Calculated properties

KPtAtO6 (P312) was studied in DFT (r2SCAN), where its mean atomic volume equals 16.4 Å³/atom. Within DFT (r2SCAN), Ga2Cr3Mo3 (Pmm2) is found to have a mean atomic volume of 14.1 Å³/atom. Within r2SCAN+rVV10, SrCs2I4 (C2/m) is found to have an effective mass of electrons along the crystallographic b axis of 0.35 mₑ, a me* (13° from [100]) of 0.59 mₑ and a me* at 13° from the ab-plane normal of 1.8 mₑ. Within r2SCAN+rVV10, indium(III) arsenide (InAs) (P42/mnm) is found to have a valence-band separation Ev1 − Ev2 of 0.00 eV. Within DFT (r2SCAN), GaAgLa2 (P4/mmm) is found to have a site-resolved magnetic moment (La) of 0.07 μB. Within DFT (r2SCAN), Th3As2N2 (C2/m) is found to have an E_hull of 0.0 meV/atom, an atomization energy per atom of 6.53 eV per atom, a ρ of 9.18 g/cm³ and a ΔEf with SOC of -1.801 eV per atom. AlZn4Cu5 (P4/mmm) was studied in DFT (r2SCAN), where its average Cu Bader charge equals -0.44 e, its average Zn Bader charge equals 0.17 e and its average Al Bader charge equals 1.52 e. Ta4Cr (I4/m) was studied in DFT (r2SCAN), where its mean atomic volume equals 16.8 Å³/atom. Within DFT (r2SCAN), SnCuLa (P63/mmc) is found to have a K0 of 71 GPa. Within DFT (r2SCAN), Hf2PdZn (P4/mmm) (remark: metallic, and in good metals electrons carry most of the heat) is found to have a bulk modulus divided by modulus of rigidity of 3.60, a longitudinal sound velocity vL of 3.98 km s⁻¹, a transverse sound velocity of 1.79 km s⁻¹, an average speed of sound of 2.02 km s⁻¹, a Debye temperature θD of 230 K and a κL,min of 0.62 W/(m·K). IrRu5 (P-62m) was studied in DFT (r2SCAN), where its K0 equals 348 GPa. Within r2SCAN+rVV10, WBa5N5 (C2/m) is found to have a calculated direct band gap of 0.44 eV and a calculated E_gap with SO coupling of 0.33 eV. Within r2SCAN+rVV10 shifted to the HSE06 gap, Au2BaSiSeS3 (P1) is found to have a real part of the refractive index at 589 nm with the electric field 33° off the b axis of 2.67, a refractive index at 589 nm at 55° to the c axis of 2.71 and a refractive index for 589 nm light polarised at an angle of 21° to the a-axis of 2.78. Ac2LaNa3S6 (C2/m) was studied in r2SCAN+rVV10, where its average Na Bader charge equals 0.87 e, its average La Bader charge equals 1.92 e, its average Ac Bader charge equals 2.04 e and its average S Bader charge equals -1.43 e. IrMgLa2O6 (P21/c) was studied in DFT (r2SCAN), where its C46 equals 5.2 GPa. Within DFT (r2SCAN), Zr6Co2Al (Immm) is found to have a Zr–Co nearest-neighbor distance of 2.53 Å and a Zr–Al nearest-neighbor distance of 2.84 Å. Within r2SCAN+rVV10, CdYKTe3 (Cmcm) is found to have a potassium 3p occupation number per atom of 6.0, a centroid of the occupied K 3p PDOS (E_VBM = 0) of -14.02 eV, an yttrium 4d occupation number per atom of 1.9, a cadmium 4d occupation number per atom of 10, a centroid of the occupied Cd 4d PDOS (E_VBM = 0) of -8.58 eV and a tellurium 5s occupation number per atom of 1.8. Within r2SCAN+rVV10, C12H12ClNO2S3 (P-1) is found to have a Cl quadrupolar coupling magnitude of 67.7 MHz and a highest NQR transition frequency for Cl of 34.0 MHz. CoMo2B2 (Immm) was studied in DFT (r2SCAN), where its reflectivity (450 nm) equals 53 %, its reflectivity (550 nm) equals 56 %, its reflectivity (633 nm) equals 58 % and its reflectivity (650 nm) equals 58 %. anti-CdCl2-type Cs2O (R-3m) was studied in r2SCAN+rVV10, where its mean atomic volume equals 31.9 Å³/atom. In experiments on it, the volume is 33.10 Å³/atom (diffraction). The 119Sn Mössbauer spectrum of Ba2FeSnO6 (Fm-3m) was studied in DFT (r2SCAN), where its isomeric shift of Sn referred to CaSnO3 or SnO2 equals 0.24 mm/s and its electric quadrupole splitting at the tin nucleus equals 0.00 mm/s. Zn6Au5Sc (Immm) was studied in DFT (r2SCAN), where its Au–Zn nearest-neighbor distance equals 2.65 Å and its Sc–Au nearest-neighbor distance equals 2.82 Å. Within DFT (r2SCAN), Zr2Co3Al (P63/mmc) is found to have an average Bader volume of Zr of 14.2 Å3, an average Bader volume of Co of 16.7 Å3 and an average Bader volume of Al of 8.5 Å3. Sn2PdMg (P21/m) was studied in DFT (r2SCAN), where its palladium 4d occupation number per atom equals 9.4, its normalized first moment of the occupied Pd 4d projected density of states about EF equals -3.82 eV, its tin 5s occupation number per atom equals 1.5, its normalized first moment of the occupied Sn 5s projected density of states about EF equals -7.47 eV, its tin 5p occupation number per atom equals 2.9 and its normalized first moment of the occupied Sn 5p projected density of states about EF equals -3.59 eV.